First-principles data

compound; symmetry; system; experiment; method; remark; result
Na2CdSTe; P3m1; -; -; HSE06; -; calculated minimum direct energy gap 2.192 eV
InAl3P2Sb2; R3m; +1.5% biaxial strain in the (0001) plane, other dimensions held; -; r2SCAN; -; calculated minimum direct energy gap 0.791 eV
CsKS; F-43m; -; -; r2SCAN; -; calculated minimum direct energy gap 2.842 eV
NaNbO3; P4mm; -; NaNbO3 (Pbcm): smallest direct gap = 4.45 eV (295 K, spectroscopic ellipsometry); HSE06; -; calculated minimum direct energy gap 4.071 eV
RbTlO2; R3m; in the unit cell of KTlO2; -; DD-RSH-CAM; -; calculated minimum direct energy gap 3.265 eV
Pb2CdI6; P-31m; -; -; HSE06+D3; -; calculated minimum direct energy gap 3.305 eV
TeO2; P42/mbc; -; TeO2 (alpha-TeO2 (paratellurite), P41212): smallest direct gap = 3.79 eV (powder, diffuse reflectance spectroscopy); HSE06+D3(BJ); -; calculated minimum direct energy gap 4.775 eV
chalcopyrite ZnGeSb2; I-42d; -; -; HSE06; -; calculated minimum direct energy gap 0.480 eV
Ca3SeC3; Cmmm; uniaxially strained by +1% along [010]; -; PBEsol; -; calculated minimum direct energy gap 0.422 eV
Ba2NaAuO4; P4/mmm; -; -; CAM-B3LYP; -; "calculated minimum direct energy gap 6.136 eV; Hill shear modulus 46.50 GPa; Hill-averaged Young's modulus 117.8 GPa; νH 0.267; longitudinal sound velocity vl (polycrystalline) 4.616 km s⁻¹; polycrystalline transverse sound velocity 2.604 km s⁻¹"
SiSn; P-6m2; at 2 GPa; -; r2SCAN-L; -; calculated minimum direct energy gap 0.419 eV
CsNaCdO2; C2/m; -; -; HSE06; -; calculated minimum direct energy gap 2.554 eV
TlSb2O4Br; P4/mmm; -; -; HSE06; -; "calculated minimum direct energy gap 2.588 eV; 50th-percentile optical transition energy 6.704 eV"
InB3N4; P-4m2; -; -; HSE06; -; calculated minimum direct energy gap 2.849 eV
CdZnS2; Pmn21; in the unit cell of HgZnS2; -; DD-RSH-CAM; -; calculated minimum direct energy gap 3.075 eV
Br; P21/c; -; -; HSE06+D3(BJ); -; calculated minimum direct energy gap 2.825 eV
Hf3S4Te2; C2/m; +2% (100) biaxial strain, out-of-plane dimension fixed; -; HISS; doubtful; calculated minimum direct energy gap 0.351 eV
InGa2AlN2P2; Pm; -; -; HISS; -; calculated minimum direct energy gap 0.172 eV
In4SiGe3O14; R-3m; -; -; DD-r2SCANH+SOC; -; calculated minimum direct energy gap 4.201 eV
zincblende ZnSe; -; uniaxially strained by +4.5% along [110]; unstrained ZnSe (F-43m): band gap = 2.7 eV (bulk); HSEsol; -; calculated minimum direct energy gap 2.079 eV
Rb2LiSb; F-43m; -; -; HSE06; -; calculated minimum direct energy gap 1.454 eV
In4AsPSb2; Cm; -; -; r2SCAN0; -; calculated minimum direct energy gap 1.235 eV
antiperovskite Ca3SnO; Pm-3m; -4.5% uniaxial strain along [111]; -; r2SCAN0; -; "calculated minimum direct energy gap 1.165 eV; energy relative to the unstrained structure 21.09 meV atom⁻¹; stress along the uniaxial loading direction (positive for tension) -6.557 GPa"
Mg2Bi2O7; C2/m; -; -; HSE06; -; "calculated minimum direct energy gap 2.232 eV; Hill shear modulus 27.95 GPa; Hill-averaged Young's modulus 75.61 GPa; νH 0.353; longitudinal sound velocity vl (polycrystalline) 4.552 km s⁻¹; polycrystalline transverse sound velocity 2.171 km s⁻¹"
Li2BaSiS4; I-42m; in the unit cell of Li2RaSiS4; -; HSE06; -; calculated minimum direct energy gap 3.777 eV
In3Al2Sb5; Imm2; -; -; sX-LDA; -; calculated minimum direct energy gap 0.541 eV
half-Heusler YPdSb; F-43m; -; -; GW (G0W0@HSE06); -; calculated minimum direct energy gap 1.513 eV
CsInO2; R-3m; -; -; CAM-B3LYP; -; calculated minimum direct energy gap 6.631 eV
WMoSe4; Cm; at a pressure of 2 GPa; WMoSe4 (alloy, P63/mmc) at ambient pressure: smallest direct gap = 1.6 eV (80 K, reflectance); HISS; -; calculated minimum direct energy gap 1.853 eV
HfSeH2; R3m; on the lattice of HfSH2; -; PBEsol; doubtful; calculated minimum direct energy gap 0.521 eV
YCuSe2; P2/m; in the unit cell of YCuS2; -; HSE06; -; calculated minimum direct energy gap 1.688 eV
2H-GaP; -; (11-20) plane strained biaxially by -1.5%; GaP (wurtzite, P63mc): band gap = 2.13 eV (nanostructure, 4 K); B3LYP; -; calculated minimum direct energy gap 2.473 eV